{"formula": "C10H8ClP3", "sg": "P-1", "xc": "r²SCAN+D3(BJ)", "harmonic mean of the directional hole effective masses [m_e]": 1.903}
{"formula": "La2Pt4Al3Si", "sg": "P-4m2", "xc": "DFT (PBEsol)", "formation energy from the elements [eV per atom]": -1.11}
{"formula": "Ba2OsN2", "sg": "I4/mmm", "xc": "TM", "formation energy from the elements [eV per atom]": -0.43}
{"formula": "PbSnGePAs", "sg": "P1", "xc": "PET-MAD-S 1.6 (machine-learned potential)", "remark": "without LO-TO splitting", "highest Γ-point phonon frequency [cm⁻¹]": 311}
{"formula": "Ba3CdO4", "sg": "Amm2", "xc": "DFT (PBEsol)", "remark": "without LO-TO splitting", "highest Γ-point phonon frequency [cm⁻¹]": 399}
{"formula": "Fe2PtCu8", "sg": "C2/m", "xc": "DFT (PBEsol)", "average DOS within approximately ±0.4 eV of the Fermi level [states/eV per atom]": 0.535, "DOS spin polarization near E_F [%]": -36.37, "largest on-site spin moment [Bohr magnetons]": 2.537}
{"formula": "Zr4TiTaN6", "sg": "Amm2", "xc": "PET-OMat-S (machine-learned potential)", "V/N [A^3/atom]": 11.5}
{"formula": "AgZn5", "sg": "P4/mmm", "xc": "PBEsol+D3(BJ)", "remark": "doubtful: it includes the strain energy of another functional's geometry", "formation energy from the elements [eV per atom]": 0.02}
{"formula": "Hf2ScN", "sg": "P63/mmc", "case": "(10-10)-plane biaxial strain: +3%", "xc": "r2SCAN meta-GGA", "V/N [A^3/atom]": 18.4}
{"formula": "Hf3TiSe8", "case": "2D form", "xc": "GW (G0W0@r²SCAN)", "calculated energy gap [eV]": 1.56}
{"formula": "Co2NiAg", "sg": "P21/m", "xc": "HSE12s", "calculated energy gap [eV]": 0.00}
{"formula": "Rb2FeO4", "sg": "Cmcm", "case": "spins ferromagnetic", "xc": "HSE06 hybrid DFT", "largest on-site spin moment [Bohr magnetons]": 1.559}
{"formula": "NiSeO3", "sg": "Pnma", "case": "(001)-plane biaxial strain: -4.5%", "xc": "TM", "remark": "not the ground state", "magnetic moment per atom [μB per atom]": 0.40}
{"formula": "BaSr2MgTe4", "sg": "Cmmm", "case": "P2/m-ordered, unlike-pair fraction 62%", "xc": "SevenNet-l3i5 (machine-learned potential)", "energy per atom referenced to the P2/m-ordered phase with 46% unlike pairs [meV/atom]": -41.30}
{"formula": "antiperovskite La3InN", "sg": "Pm-3m", "case": "(001)-plane biaxial strain: +1.5%", "xc": "DFT (PBEsol)", "lowest zone-center optical phonon frequency (negative if imaginary) [cm⁻¹]": 77.36}
{"formula": "Ta2MoO8", "sg": "Cmm2", "case": "at p = 5 GPa", "xc": "DFT (PBEsol)", "V/N [A^3/atom]": 13.5}
{"formula": "Cu2TeBr6", "sg": "R-3", "xc": "r²SCAN+D3(BJ)", "second-order elastic constant C33 [GPa]": 24.21, "second-order elastic constant C44 [GPa]": 5.61, "ν_H": 0.294}
{"formula": "C3NH5Br", "case": "2D form", "xc": "rVV10", "remark": "doubtful", "electron band mass [m_e]": 7.08}
{"formula": "TiAl8", "sg": "I4/mmm", "xc": "EAM (force field)", "bulk elastic modulus [GPa]": 64}
{"formula": "RbCuZnS2", "sg": "Cmme", "xc": "DFT (PBEsol)", "isotropic shear modulus μ (Hill approximation) [GPa]": 11.76, "E_Hill [GPa]": 30.82, "ν_H": 0.310, "speed of sound (longitudinal, polycrystalline) [km/s]": 3.213, "polycrystalline shear wave velocity [km/s]": 1.686}
{"formula": "SrAg2SnS3Se", "sg": "P1", "case": "uniaxial [010] strain of +0.75%", "xc": "DFT (PBEsol)", "V/N [A^3/atom]": 23.8}
{"formula": "Ti4CoCu", "sg": "P4/mmm", "case": "(110)-plane biaxial strain: -0.5%", "xc": "EAM (force field)", "remark": "doubtful: it relaxed to a cell whose proportions differ from the given one's by over 8%", "V/N [A^3/atom]": 15.5}
{"formula": "C4S6", "sg": "P21/c", "case": "(010)-plane biaxial strain: -2%", "xc": "HSE06+D3", "unit cell dimension a [Å]": 5.851, "unit cell dimension b [Å]": 6.890, "c-axis length [Å]": 10.54, "ρ [g/cm^3]": 1.966, "⟨d_NN⟩ [Å]": 1.615, "shortest S nearest-neighbour distance [Å]": 1.640, "measured": "C4S6 (P21/c): a = 5.805 Å (293 K, X-ray diffraction, on the paper's own axes)"}
{"formula": "NbNiNO", "sg": "P4/nmm", "xc": "LDA (VWN)", "average DOS within approximately ±0.2 eV of the Fermi level [states/eV per atom]": 0.503}
{"formula": "ε-TeI4", "case": "ε = +2.25% along [001], all other strain components zero", "xc": "r²SCAN+D3(BJ)", "electron band mass [m_e]": 1.17}
{"formula": "M'-LuTaO4", "sg": "P2/c", "case": "(010)-plane biaxial strain: +0.75%", "xc": "HSE06+BSE", "remark": "doubtful", "ground-state direct-exciton binding energy [eV]": 1.075, "lowest bright exciton energy [eV]": 5.159, "threshold energy for strong absorption (10 per micrometer) [eV]": 5.258, "power reflection coefficient at 589 nm [%]": 14.13, "index of refraction at 589 nm": 2.205}
{"formula": "CdI2-type SiS2", "sg": "P-3m1", "xc": "HSE06+D3(BJ)", "remark": "doubtful: it includes the strain energy of another functional's geometry", "relative total energy (P6322 phase taken as zero) [meV/atom]": -310.7}
{"formula": "In7As4Sb3", "sg": "R3", "xc": "r2SCAN meta-GGA", "isotropic shear modulus μ (Hill approximation) [GPa]": 25.22, "E_Hill [GPa]": 64.82, "second-order elastic constant C11 [GPa]": 88.95, "second-order elastic constant C12 [GPa]": 33.62, "second-order elastic constant C13 [GPa]": 28.02, "second-order elastic constant C33 [GPa]": 94.92}
{"formula": "CdBr2", "case": "2D form, +2% in-plane uniaxial strain perpendicular to the shortest lattice vector, other dimensions fixed", "xc": "HSE06 hybrid DFT", "IP [eV]": 8.02}
{"formula": "Fe3Co4Pd3", "sg": "P3m1", "xc": "HSEsol", "average DOS within approximately ±0.2 eV of the Fermi level [states/eV per atom]": 0.356, "DOS spin polarization near E_F [%]": -36.65, "largest on-site spin moment [Bohr magnetons]": 3.215}
{"formula": "MgZn7Te8", "sg": "I-42m", "xc": "PET-OMAD-S (machine-learned potential)", "lowest zone-center optical phonon frequency (negative if imaginary) [cm⁻¹]": 44.98}
{"formula": "Y3O2", "sg": "R-3m", "xc": "DFT-LDA", "remark": "doubtful: the average over energy may be far from the value at the Fermi level itself, and can even change the other way", "average DOS within approximately ±0.2 eV of the Fermi level [states/eV per atom]": 0.810}